Simulation summary

When tetragonal Sc₄ZnCuGa₂ intermetallic (space group P4/mmm) is calculated with GGA-PBEsol, the DOS within ~0.2 eV of EF is 0.783 states/eV per atom.

We ran optPBE-vdW on tetragonal TiNb₄ intermetallic (space group I4/m) (on the lattice of TiMo4) and found that its DOS within ~0.2 eV of EF is 1.453 states/eV per atom.

We ran rev-vdW-DF2 on trigonal Rh₂In₂Sn intermetallic (space group P-3m1) and found that its DOS within ~0.2 eV of EF is 0.461 states/eV per atom.

When trigonal Hf₂NbSe₂Te₄ (space group P3m1) (+4.5% biaxial strain in the (0001) plane) is calculated with TASK, the DOS within ~0.2 eV of EF is 0.298 states/eV per atom.

When orthorhombic Ni₃Sb₂ (nickel antimonide) (space group Ibam) is calculated with r2SCAN meta-GGA, the DOS within ~0.2 eV of EF is 0.452 states/eV per atom.

When cubic Ni₃Si (nickel silicide) (space group Fm-3m) is calculated with r2SCAN meta-GGA, the DOS within ~0.2 eV of EF is 0.639 states/eV per atom and the ⟨vF⟩ is 4.730 10⁵ m/s.

We ran OFR2 on monoclinic Mo₂WRu₄Co intermetallic (space group C2/m) (at 2.5 GPa) and found that its DOS within ~0.2 eV of EF is 0.867 states/eV per atom.

When 2H-NbSe₂ is calculated with DFT-LDA, the DOS within ~0.2 eV of EF is 0.963 states/eV per atom.

When tetragonal VNbWRu₃ intermetallic (space group P4mm) (+0.8% biaxial strain in the (001) plane) is calculated with GGA-PBEsol, the DOS within ~0.2 eV of EF is 0.966 states/eV per atom, the total energy per atom referenced to zero strain is 1.619 meV atom⁻¹ and the average in-plane stress (tensile positive) is 2.591 GPa.

When tetragonal AuInSn₄ intermetallic (space group I-4m2) is calculated with WC, the DOS within ~0.2 eV of EF is 0.554 states/eV per atom.

When rhombohedral KAgCl₃ (potassium silver chloride) (space group R-3c) (+1.6% biaxial strain in the (0001) plane) is calculated with r2SCAN meta-GGA, the DOS within ~0.2 eV of EF is 0.277 states/eV per atom, the total energy per atom referenced to zero strain is 1.890 meV atom⁻¹ and the average in-plane stress (tensile positive) is 0.805 GPa.

We ran MVS on orthorhombic V₃Re₄Si (vanadium rhenium silicide) (space group Pmmm) and found that its DOS within ~0.2 eV of EF is 0.490 states/eV per atom.

When orthorhombic MoW₂Ge (molybdenum tungsten germanide) (space group Ama2) is calculated with LAK, the DOS within ~0.2 eV of EF is 0.443 states/eV per atom.

We ran r2SCAN meta-GGA on rutile VO2 (space group P42/mnm) (+2.4% shear strain between [110] and [001]) and found that its DOS within ~0.2 eV of EF is 0.460 states/eV per atom, its spin polarisation in the vicinity of the Fermi level is 100 %, its largest single-site spin moment (m_max) is 1.120 Bohr magnetons, its total energy per atom referenced to zero strain is 2.294 meV atom⁻¹ and its τ_shear is 3.115 GPa.

We ran GGA-PBEsol on tetragonal Mn₃N₂ (manganese nitride) (space group I4/mmm) (remark: not the ground state) and found that its DOS within ~0.2 eV of EF is 0.704 states/eV per atom, its spin polarisation in the vicinity of the Fermi level is -32.32 %, its largest single-site spin moment (m_max) is 2.721 Bohr magnetons, its MAE per atom (> 0 for easy axis) is -0.172 meV atom⁻¹, its volumetric magnetocrystalline anisotropy Kmc (positive for easy axis, negative for easy plane) is -2.964 MJ/m³ and its orbital moment m_orb of the most strongly magnetic element is -0.002 Bohr magnetons. Measurements on it find an ordered moment of 3.4 μB (for Mn, 11 K, neutron powder diffraction).

When tetragonal Ti₃Pd₅ intermetallic (space group P4/mmm) (+2.4% uniaxial strain along [100]) is calculated with r2SCAN meta-GGA, the DOS within ~0.2 eV of EF is 0.649 states/eV per atom, the total energy per atom referenced to zero strain is 1.488 meV atom⁻¹ and the uniaxial stress σ (positive in tension) is 1.089 GPa.

We ran DFT-LDA on orthorhombic AgF₂ (silver fluoride) (space group Cmce) (+1% biaxial strain in the (010) plane) and found that its DOS within ~0.2 eV of EF is 0.566 states/eV per atom, its total energy per atom referenced to zero strain is 1.271 meV atom⁻¹ and its average in-plane stress (tensile positive) is 1.677 GPa.

We ran DFT-LDA on TaMnC (space group P-62m) and found that its DOS within ~0.2 eV of EF is 0.569 states/eV per atom.

When CoCuAl (space group F-43m) is calculated with r2SCAN meta-GGA, the DOS within ~0.2 eV of EF is 0.834 states/eV per atom and the ⟨vF⟩ is 3.073 10⁵ m/s.

We ran r2SCAN+rVV10 on monoclinic SnTiTe₄ (tin titanium telluride) (space group P2/m) and found that its DOS within ~0.2 eV of EF is 0.387 states/eV per atom.

We ran GGA-PBEsol on gamma-ZrH (space group P4₂/mmc) and found that its DOS within ~0.2 eV of EF is 0.549 states/eV per atom.

We ran MS2 on tetragonal V₃Nb₂Al intermetallic (space group P4/mmm) and found that its DOS within ~0.2 eV of EF is 0.976 states/eV per atom.

We ran GGA-PBEsol on cubic Pd₇Ge (palladium germanide) (space group Fm-3m) (+1.2% biaxial strain in the (001) plane) and found that its DOS within ~0.2 eV of EF is 1.295 states/eV per atom, its total energy per atom referenced to zero strain is 1.494 meV atom⁻¹ and its average in-plane stress (tensile positive) is 1.440 GPa.

When SnInO4 (space group I-4m2) is calculated with WC, the DOS within ~0.2 eV of EF is 1.161 states/eV per atom.